Calculated properties

Within r2SCAN+U+V (U and V by linear response), FeO(OH) [Cmc21] (element: Fe) is found to have a largest atomic magnetic moment from r²SCAN+U+V of 3.94 μ_B.
orthorhombic AgK2Se4Ta [Fddd] was studied in r2SCAN+rVV10, where its mean atomic volume equals 30 A^3/atom.
Within r²SCAN, orthorhombic As2Co2FeV [Pmn21] is found to have a maximum magnetic moment on an individual atom of 3.02 μ_B, a μ_0M_s of 0.00 T, a magnitude of the spin polarization at the Fermi level of 0.0 % and an energy change from FM to the most stable non-FM ordering of -12 meV per magnetic atom.
triclinic Cl6LiTi2 [P-1] was studied in r2SCAN+U+rVV10, where its E_form equals -1.9 eV/atom.
Within r²SCAN, tetragonal Co10FeGe5Mn4 [I4/m] is found to have a magnetic moment per atom of 1.3 μB/atom.
cubic cesium hexachlororhenate (Cs2ReCl6) [Fm-3m] was studied in r2SCAN+rVV10, Reuss's bound at 300 K, where its bulk modulus (Reuss bound) at room temperature calculated with r²SCAN equals 13 GPa.
tetragonal Cl4I2PtRb2 [I4/mmm] was studied in r2SCAN+rVV10, where its magnetic moment per atom equals 0.0 μB/atom.
Within r2SCAN+U, Sr2CoWO6 [P21/c] is found to have a bulk modulus K of 149 GPa.
hexagonal rubidium monoxide (Rb2O) [P-6] was studied in an optimally tuned hybrid (PBE-based), where its tuned fraction of short-range exact exchange equals 22.7 % and its spread Ω of the Wannier function used in the optimal tuning equals 1.66 Å².
orthorhombic CaCo2O5Sr [Pmc21] was studied in r²SCAN, where its magnetic moment per atom equals 0.1 μB/atom.
triclinic Cs3K2O11Os2 [P1] was studied in r²SCAN, where its calculated direct band gap equals 1.73 eV.
tetragonal LTB (Li2B4O7) [I41cd] was studied in HSE06, where its magnetic moment per atom equals 0.0 μB/atom.
cubic BiCs3F6 [Fm-3m] was studied in G0W0 with spin-orbit coupling, where its calculated band gap equals 6.8 eV.
Within r2SCAN+U, hexagonal AlFeIn2O6 [P-6m2] is found to have a magnetic moment per atom of 0.0 μB/atom.
Within PBEsol, orthorhombic O5PaTa [Pma2] is found to have a calculated band gap of 2.5 eV.
Within PBE, HfFe4Si3 [R-3m] is found to have a magnetic moment per atom of 0.0 μB/atom.
monoclinic Cu2Mn2O5 [C2/m] was studied in r²SCAN, where its density ρ equals 4.35 g cm⁻³.
orthorhombic PtSeSn [Pca21] was studied in r²SCAN, where its mean atomic volume equals 21 A^3/atom.
As measured, TaSe2 (P63/mmc) has a band gap of 0 eV (a metal, no gap). hexagonal tantalum diselenide (TaSe2) [P6322] was studied in PBE, where its calculated band gap equals 0.0 eV.
Within r²SCAN, L21 GdInPd2 is found to have a bulk modulus K of 110 GPa.
hexagonal AsCdK [P-6m2] was studied in r2SCAN+rVV10, where its E_form equals -0.5 eV/atom.
hexagonal elpasolite AlCs2F6Na [R-3m] was studied in r²SCAN, where its E_form equals -3.4 eV/atom.
Experimentally, MoN (phase not stated) has a formation enthalpy of -17 kcal/mol, or -0.369 eV/atom. rhombohedral molybdenum mononitride (MoN) [R-3m] was studied in r²SCAN, where its E_form equals -0.4 eV/atom.
Within r²SCAN, hexagonal Au7Ni2P [P-6m2] (spin-paired calculation) is found to have a calculated band gap of 0.0 eV.
orthorhombic potassium aurate (KAuO2) [Cmcm] was studied in HSE06, where its calculated band gap equals 3.2 eV.
When ZnGeAs2 (I-42d) is measured, the band gap is 1.15 eV. Within TASK, tetragonal zinc germanium arsenide (ZnGeAs2) [P-4m2] is found to have a calculated band gap of 0.1 eV.
B2 HgNd was studied in r²SCAN (remark: 4f moments left out), where its maximum magnetic moment on an individual atom equals 0.23 μ_B, its μ_0M_s equals 0.10 T, its magnitude of the spin polarization at the Fermi level equals 48 % and its energy change from FM to the most stable non-FM ordering equals 24 meV per magnetic atom.
Within r²SCAN, Au4Ti5N4 [P-3m1] (remark: the magnetic order is undecided) is found to have a magnetic moment per atom of 0.1 μB/atom.
Within r2SCAN+U, monoclinic Br5CoFSn [P21] is found to have a mean atomic volume of 30 A^3/atom.
Within PBE, hexagonal B6CaTa2 [P6/mmm] is found to have a shear elastic modulus of 191.5 GPa and a Young's modulus of elasticity of 444 GPa.
orthorhombic BCsNa2Se3 [Pmmn] was studied in diffusion Monte Carlo on cohesion (with LDA's fixed nodes, against r2SCAN+rVV10), where its DMC correction to the cohesive energy equals -0.07 eV/atom.
Within rev-vdW-DF2, monoclinic Hg3ITe [C2/m] is found to have an E_form of -0.1 eV/atom.